Calculated properties

[GGA-PBE] MoSTe (space group Cm, monoclinic), Mo-site Sc (site 1 of 3), 1 out of 9 (remark: doubtful: it includes the strain energy of another functional's geometry): ΔE_sub = -0.1 eV
[GGA-PBEsol] normal spinel Mg2O4Sn (space group Fd-3m, cubic), neutral Mg-site vacancy, 28-atom host supercell: average outward breathing displacement of the defect's nearest neighbours = 0.164 Å, maximum host-atom displacement = 0.198 Å
[r²SCAN] GeN8Si5 (space group Pm, monoclinic), neutral N-site vacancy (site 2 of 8), 28-atom host supercell: computed widest gap in the density of states around EF = 1.676 eV, computed energy gap between occupied and unoccupied states = 1.274 eV
[GGA-PBE] niobium nitride (Nb4N5) (space group I4/m, tetragonal), (001) surface plane, d_slab = 8.6 Å: density of states within about 0.2 eV of the Fermi energy = 0.386 states/eV per atom
[MACE-MPA-0 (machine-learned potential)] pyrochlore Hf2La2O7 (space group Fd-3m, cubic): volume = 14 Å³ per atom
[r²SCAN] MnNi2In (space group Fm-3m), neutral Ni-on-Mn antisite, 32-atom cell, from the pure elements (remark: doubtful: it includes the strain energy of another functional's geometry): formation energy = 1.0 eV
[HSE06@PBE] cesium zinc tin sulfide (Cs6ZnSnS6) (space group Cm, monoclinic), S-site P (site 2 of 4), 1 out of 12: computed widest gap in the density of states around EF = 1.614 eV, computed energy gap between occupied and unoccupied states = 1.040 eV, total spin moment ms of the cell = 1 Bohr magnetons, largest on-site spin moment = 0.244 Bohr magnetons
[LDA] GeSi (space group Pmma, orthorhombic), (001) surface plane, H-terminated 22.2 Å slab: IP = 4.6 eV
[RPBE] BAlAsSb (space group R3m), (11-20) surface, 7.7 Å film: computed bandgap = 0.6 eV
[MACE-MPA-0 (machine-learned potential)] intermetallic MgCuAl2 (space group Cmcm, orthorhombic): volume = 16 Å³ per atom; vs measured: volume = 16.55 Å³/atom (diffraction)
[GGA-PBE] Al2InGaO6 (space group R3) (remark: doubtful): direction-averaged hole mass mh (harmonic mean) = 1.716 m_0
[rev-vdW-DF2] niobium tungsten telluride (NbWTe4) (space group P-6m2, hexagonal), neutral W-site vacancy, 24-atom host supercell: average outward breathing displacement of the defect's nearest neighbours = -0.070 Å, maximum host-atom displacement = 0.149 Å
[SevenNet-l3i5 (machine-learned potential)] hafnium titanium nitride (HfTiN) (space group Pmn21, orthorhombic), (100) surface plane, d_slab = 6.2 Å: surface energy σ = 1.6 J/m²
[GGA-PBEsol] As4I4IrRh3, nanosheet: work function = 4.6 eV
[GGA-PBEsol] intermetallic WPtNi (space group Imm2, orthorhombic), (100) surface plane, d_slab = 4.1 Å: surface energy σ = 2.9 J/m²
[SevenNet-l3i5 (machine-learned potential)] Cd5S2Se4Zn (space group P3m1, trigonal), neutral Se antisite on the S site (site 1 of 2), vs. pure elements, 36 atoms/cell: formation energy = 0.0 eV
[WC] yttrium gallium nitride (YGa2N3) (space group P3m1, trigonal), Ga-site Mn (site 2 of 2), 1 out of 8 (remark: doubtful: it includes the strain energy of another functional's geometry): ΔE_sub = 1.2 eV
[MACE-MPA-0 (machine-learned potential)] CsCl-type BrCs (space group Pm-3m, cubic), neutral Cs-site vacancy, Br-rich environment, 32 atoms per supercell: formation energy = -0.7 eV
[SCAN] AsGa3P2 (space group Imm2, orthorhombic) (remark: doubtful: it includes the strain energy of another functional's geometry): ΔHf = -0.4 eV atom⁻¹
[LDA] MoSe6Te2W3 (space group Pmm2, orthorhombic), Te-site I, 1 out of 4: computed widest gap in the density of states around EF = 0.532 eV, computed energy gap between occupied and unoccupied states = 0.000 eV
[GGA-PBEsol] fcc Pt, neutral B in an interstitial position, vs. pure elements, 27 atoms/cell (remark: doubtful): formation energy = 0.0 eV
[GGA-PBE] chromium tantalum oxide (CrTaO4) (space group I41md, tetragonal), (110) surface plane, d_slab = 9.3 Å: IP = 6.4 eV
[GGA-PBE] indium gallium aluminum phosphide (In2Ga3AlP6) (space group P1, triclinic), neutral In-site vacancy (site 2 of 2), 24-atom host supercell: average outward breathing displacement of the defect's nearest neighbours = -0.082 Å, maximum host-atom displacement = 0.157 Å
[r²SCAN+D3(BJ)] β-ClNZr, nanosheet, layer count 2: cleaving energy = 0.3 J/m²
[optB88-vdW] HfS2Se2Zr (space group P3m1, trigonal), Hf-site In, 25% In-doped, under +2.4% (0001) epitaxial strain (remark: doubtful): total spin moment ms of the cell = 0.199 Bohr magnetons, largest on-site spin moment = 0.030 Bohr magnetons
[SCAN] titanium vanadium tantalum oxide (TiV2TaO8) (space group Pm, monoclinic): net magnetization = 0.2 Bohr magnetons per atom
[GGA-PBE] tetragonal ErLiO2, (001) surface plane, d_slab = 7.8 Å: IP = 4.0 eV
[Stillinger-Weber (force field)] Hg4S3Se (space group Pmm2, orthorhombic): volume = 26 Å³ per atom
[SevenNet-0 (machine-learned potential)] O4SiTi (space group Cmmm, orthorhombic) (remark: without LO-TO splitting): highest Γ-point phonon frequency = 843 cm⁻¹
[r²SCAN] tantalum tungsten silicide (TaW3Si8) (space group Fmmm, orthorhombic), Si-site Al (next to 5 Si and 5 W), 1 out of 16: density of states within about 0.4 eV of the Fermi energy = 0.237 states/eV per atom
[LDA] GeP (space group C2/m, monoclinic), nanosheet, layer count 3: electron effective mass m* = 0.35 m_0
[LDA] Ca2MgCdSi4O12 (space group C2): crystallographic density Dx = 3.875 g/cm³, mean nearest-neighbor separation = 1.726 Å, lattice parameter a = 9.825 Å, cell length b = 8.975 Å, unit-cell edge length c = 5.240 Å, interaxial angle β in the conventional cell = 104.8 degrees